Calculated properties

Crystal  Space group  System  expt.  Method  Remark  Result
delafossite AgAlO2  R-3m  +2.4% biaxial strain in the (10-10) plane, other dimensions held  unstrained AgAlO2 (3-layer polytype, R-3m): band gap = 3.2 eV (powder, diffuse reflectance)  HSE06  -  theoretical band gap 2.55 eV
AlGaSSe₂  No. 9  -  -  PBEsol  -  K0 32 GPa
O₂Sr  No. 71  under an applied pressure of 7.5 GPa  O2Sr (I4/mmm) at ambient pressure: density = 4.78 g/cm³  HSE06  -  lattice constant a 4.143 Å; b-axis length 4.271 Å; unit-cell edge length c 4.802 Å; crystallographic density Dx 4.675 g/cm3; mean nearest-neighbour distance 1.812 Å; shortest Sr–neighbor distance in the first coordination shell 2.501 Å
GeSi₁₁  No. 115  -  -  HSEsol  -  theoretical minimum direct band gap 1.156 eV
CuPt-ordered InAlP2  R3m  -  -  PBEsol  -  cell volume per atom 22.8 A^3/atom
B₄Ir  No. 166  at the lattice parameters of NiB₄  -  PBEsol  -  density of states within about 0.2 eV of the Fermi energy 0.333 states/eV per atom; Drude ħω_p (rms average over x, y and z) 4.900 eV; bare in-plane plasma frequency ωp,ab 4.674 eV; Drude plasma frequency for light polarized along c 5.323 eV; (ρλ)_avg over directions 10.56 10⁻¹⁶ Ω m²; basal-plane ρλ 11.21 10⁻¹⁶ Ω m²
BaCdGe₂Mg  No. 22  -  -  HISS  -  density of states within about 0.4 eV of the Fermi energy 0.205 states/eV per atom; formation energy referenced to the I4/mmm phases of BaMg₂Ge₂ and BaCd₂Ge₂ -13.17 meV/atom
Pb4STe3  C2/m  +1.5% uniaxial strain along [010]  -  r2SCAN  doubtful  mean electronic dielectric constant ε∞ 20.21; directionally averaged long-wavelength refractive index 4.495
ordered SnP₀.₅As₀.₅  No. 160  -  -  PBEsol  -  elastic tensor component C44 -3.83 GPa
CuLaS₂  No. 156  +2.25% shear, axes [0001] and [11̄00]  -  HSE06  -  lowest ω_opt(Γ) (< 0 if imaginary) 43.30 1/cm
AlCuGa₄Te₈  No. 111  -  -  PET-OMat-S (machine-learned potential)  without LO-TO splitting  maximum zone-center phonon frequency (no LO-TO splitting) 302 1/cm
Nb2C  P-3m1  -3.6% uniaxial strain along [0001], other dimensions held  -  CHGNet 0.3.0 (machine-learned potential)  -  lowest ω_opt(Γ) (< 0 if imaginary) 82.52 1/cm
BaS₃  No. 63  -  BaS3 (P-421m): optical gap = 2.6 eV (give or take 0.1, at room temperature, from a Tauc plot of transmittance, on a polycrystalline film)  HSE06  -  theoretical minimum direct band gap 1.924 eV
CsI₆LaNa₂  No. 146  -  -  HSE06  -  theoretical band gap 4.46 eV
WCo2Ni  I4/mmm  -  -  SevenNet-0 (machine-learned potential)  -  cell volume per atom 11.8 A^3/atom
F₆PbSr  No. 148  -  -  TPSS  -  conduction-band effective mass 0.71 m₀
CdMgTe₄Zn₂  No. 111  -  -  HSE06  -  theoretical minimum direct band gap 2.137 eV
AsBIn₄P₂Sb₂  No. 8  -  -  r2SCAN  -  average distance between each As atom and its closest neighbour 2.616 Å; average distance between each P atom and its closest neighbour 2.256 Å
AuGaS2  Cc  -  -  LDA  -  mh* (harmonic average over directions) 0.341 m₀; Voigt–Reuss–Hill shear modulus 20.22 GPa; modulus of elasticity (Hill average) 52.57 GPa; Voigt-Reuss-Hill Poisson ratio ν_VRH 0.300; longitudinal wave velocity of the polycrystalline aggregate 3.214 km s⁻¹
Ag₃Nb  No. 129  -  -  r2SCAN-L  -  cell volume per atom 18.1 A^3/atom
O₃W  No. 221  -  O3W (P21/c): volume = 13.24 Å³/atom (diffraction)  PBEsol  -  cell volume per atom 13.8 A^3/atom
ScY₂Zn  No. 123  -  -  HSE06  without LO-TO splitting  maximum zone-center phonon frequency (no LO-TO splitting) 163 1/cm
Ag₂AlCu  No. 47  -  -  AM05  -  formation enthalpy -0.03 eV per atom
ScSbCr2O6  R3  -  -  PBEsol+DMFT  not the ground state  largest paramagnetic-state d-shell local moment at long times 2.898 Bohr magnetons; largest instantaneous d-shell magnetic moment 3.038 Bohr magnetons